DFT results

compound  symmetry  system  method  remark  result  measured
CoNi3SiGe3  Pm  -  PBEsol  -  density of states within about 0.4 eV of the Fermi level 0.339 states/eV per atom  -
ordered Sn0.2Si0.8C  R3m  neutral hydrogen in an interstitial position, 30-atom cell  HSEsol  -  calculated widest gap near the Fermi level 1.546 eV; calculated gap between filled and empty levels 0.000 eV  -
CdAg5In2  I4/mmm  -  SevenNet-0 (machine-learned potential)  doubtful: the cell and its end members may not have kept one structure  energy of mixing from Ag3In and Cd3In in the Pm-3m structure -11.51 meV/atom  -
ordered Mo2.5W0.5Re  P-4m2  -  RPBE  -  volume 16.0 Å³ per atom  -
In2PAs  P-4m2  neutral In interstitial, 32-atom cell  PBEsol  -  calculated gap between filled and empty levels 0.000 eV  -
ordered AlP0.75As0.25  R3m  neutral arsenic interstitial, 48-atom cell  PBEsol  -  largest shift of a host atom 0.867 Å  -
H2CdGeO4  Pm  neutral hydrogen vacancy defect (site 2 of 2), 32-atom cell, from the pure elements  vdW-DF-cx  doubtful: it includes the strain energy of another functional's geometry  formation energy 2.57 eV  -
Bi2Sb4Se6Te3  -  two-dimensional (2D) nanosheet  PBE  -  electron affinity 4.54 eV  -
WMo  Cmmm  (010) surface, 11.1 Å film  EAM (force field)  -  surface energy 2.38 J/m²  -
ordered Mo0.75W0.25O3  Im-3m  -  CHGNet 0.3.0 (machine-learned potential)  doubtful: the cell and its end members may not have kept one structure  energy of mixing from WO3 and MoO3 in the Pm-3m structure -4.170 meV/atom  -
ScInN2  C2/m  (010) surface, 4.9 Å film  PET-MAD-S 1.6 (machine-learned potential)  -  surface energy 2.56 J/m²  -
aluminum antimonide (AlSb)  -  neutral antimony vacancy defect in a sheet, 36-atom cell  PBEsol  doubtful  work function 4.10 eV  -
β-pentalithium aluminate  -  (010) slab, 12.8 Å film  TPSS  -  ionization energy 4.77 eV  -
ordered Sb2Se1.5Te1.5  P1  neutral antimony vacancy defect (site 3 of 4), 30-atom cell, from the pure elements  optB88-vdW  doubtful: it includes the strain energy of another functional's geometry  formation energy 1.07 eV  -
Sb2AsS2  C2/m  (110) slab, 14.7 Å film  PBEsol  -  mean distance to the nearest neighbour 2.492 Å; distance between the film's outermost nuclei 14.59 Å; shortest distance between two atoms 2.412 Å  -
wurtzite aluminium phosphide  -  (10-10) slab, 10.0 Å film  HSE06  -  calculated band gap 2.57 eV  bulk AlP (sphalerite, F-43m): band gap 2.5 eV (298 K)
MgAgAs-type ScAuSn  -  (110) slab, 16.1 Å film  PBE  -  work function 4.07 eV  -
CuAgBr2  R3m  (11-20) slab, 8.1 Å film  RPBE  -  calculated band gap 1.24 eV  -
Cd5SeTe4  Cm  -  HSE06@PBE  -  calculated band gap 1.03 eV  Cd5SeTe4 (alloy, F-43m): band gap 1.43 eV (photoluminescence)
BC8 carbon  -  (001) slab, 6.7 Å film, hydrogen-capped  PBEsol  -  electron affinity 0.99 eV  -
InGaAl2O6  P-3m1  -  PBEsol  -  lattice constant a 3.163 Å; lattice constant c 11.84 Å  -
HfSnO4  P2_12_12  -  r2SCAN  doubtful  hole mass (harmonic mean over directions) 2.379 m_e  -
TiWAl4  Amm2  -  PBE  -  density of states within about 0.4 eV of the Fermi level 0.578 states/eV per atom; shear modulus (Hill average) 61.76 GPa; Young's modulus (Hill average) 160.1 GPa  -
yttrium scandate (YScO3)  P2_1/m  (010) slab, 5.6 Å film  GLLB-SC  -  calculated band gap 7.18 eV  YScO3 (amorphous): band gap 6.0 eV (film)